Computed values

Calculations on YScO3 (Imma) (at 5 GPa) with r2SCAN meta-GGA yield a calculated bandgap energy of 4.3 eV. In the lab, YScO3 (phase not stated) shows a band gap of 5.8 eV (film, co-sputtered on Ge). Calculations on CaPd₂Al (Pmmn, No. 59) with HSE06 hybrid DFT (remark: doubtful) yield a density of states within about 0.2 eV of the Fermi energy of 0.340 states/eV per atom. With r2SCAN meta-GGA, we obtain for Ti₂ZrZn₃ (P4/mmm, No. 123) a crystallographic density Dx of 6.533 g cm⁻³, an average nearest-neighbor distance of 2.729 Å, an a of 3.184 Å, a cell parameter along the c axis of 9.604 Å and an average distance from the Zr site to its 12 nearest neighbors of 2.984 Å. Calculations on PdPtBr6 (R-3) with r2SCAN+rVV10+SOC yield a ΔEf of -0.5 eV atom⁻¹. With r2SCAN meta-GGA, we obtain for Sn5Si7 (Cm) (at 3 GPa) a density of states within about 0.4 eV of the Fermi energy of 0.093 states/eV per atom. With r2SCAN meta-GGA, we obtain for niobium indium carbide (R3m, No. 160) a product of resistivity and electron mean free path in the ab plane of 11.29 10⁻¹⁶ Ω m² and a ρλ figure of merit for c-axis transport of 37.44 10⁻¹⁶ Ω m². With DFT (PBEsol), we obtain for ZrTiIr (Imma, No. 74) a lowest optical phonon frequency at Γ (imaginary shown as negative) of 93.63 cm-1, a λep of 0.390 and an electron mean free path λ (300 K) of 3.773 nm. Calculations on Rh₂Ni (Immm, No. 71) with DFT (PBEsol) yield a compression modulus of 274 GPa. With rVV10, we obtain for nickel(II) telluride (R3̄m, No. 166) a cell volume per atom of 22 A^3/atom. In experiments on NiTe (P63/mmc), the volume is 18.15 Å³/atom (diffraction). With OFR2, we obtain for AuMgCu₂ (P4/mmm, No. 123) a cell volume per atom of 14 A^3/atom. With r2SCAN meta-GGA, we obtain for SrYAl₄ (F4̄3m, No. 216) a cell volume per atom of 22 A^3/atom. With HSE06 hybrid DFT, we obtain for MnFe₇ (Fm3̄m, No. 225) a compression modulus of 137 GPa. With AM05+U, we obtain for V₂CO (I4₁/amd, No. 141) (in the Ti₂CO lattice) a density of states within about 0.2 eV of the Fermi energy of 0.958 states/eV per atom. Calculations on Re₃S₃Se₂Te (Cm, No. 8) with rVV10 yield a ΔEf of -0.2 eV atom⁻¹. With DFT (PBEsol), we obtain for CsAg₂CeCl₆ (R3, No. 146) a lowest optical phonon frequency at Γ (imaginary shown as negative) of 39.40 cm-1. Calculations on NbRh₃Ga₂ (P4/mmm, No. 123) (in the VRh₃Ga₂ lattice) with HSE06 hybrid DFT yield a lowest optical phonon frequency at Γ (imaginary shown as negative) of 107.7 cm-1. With OFR2, we obtain for AgCd₂AlSe₄ (I4̄2m, No. 121) a hole conductivity effective mass (directional harmonic mean) of 0.372 m₀. Calculations on reidite (zirconium silicate) (at 15 gigapascals) with DFT-LDA yield an ε∞ (isotropic average) of 4.519, a mean long-wavelength refractive index of 2.126 and a signed birefringence (nε − nω) of -0.004. Experiment gives ZrSiO4 (phase not stated) at ambient pressure an electronic permittivity of 3.8 (from refractive index squared). Experiment gives ZrSiO4 (zircon, I41/amd) at ambient pressure a refractive index of 1.95 (at 589 nm) and a size of the birefringence of 0.059 (high-type zircon). With r2SCAN-L, we obtain for HfNi₂Cu (I4/mmm, No. 139) a density of states within about 0.2 eV of the Fermi energy of 0.401 states/eV per atom and a Fermi velocity averaged over the Fermi surface of 4.610 10⁵ m/s. With SOGGA, we obtain for Pt₂RhAuZn₂ (I4/mmm, No. 139) a density of states within about 0.4 eV of the Fermi energy of 0.705 states/eV per atom and a mixing energy relative to Pt₃AuZn₂ and Rh₃AuZn₂ in the P4/mmm structure of 0.223 meV/atom. With TM, we obtain for NaAgS (Cmme, No. 67) (remark: doubtful: it relaxed to a cell whose proportions differ from the given one's by over 8%) a me* of 0.37 m₀. With r2SCAN meta-GGA, we obtain for niobium monoxide (Pm3̄m, No. 221) (+0.5% uniaxial deformation along [111]) a cell volume per atom of 13 A^3/atom. Experiment gives unstrained NbO (Pm-3m) a volume of 12.44 Å³/atom (diffraction). With DFT (PBEsol), we obtain for Al₃B₂NP₄ (R3m, No. 160) a ΔEf of -0.4 eV atom⁻¹. With optB88-vdW, we obtain for Ba2AuN (R3m) (remark: doubtful: it includes the strain energy of another functional's geometry) a ΔEf of -0.9 eV atom⁻¹.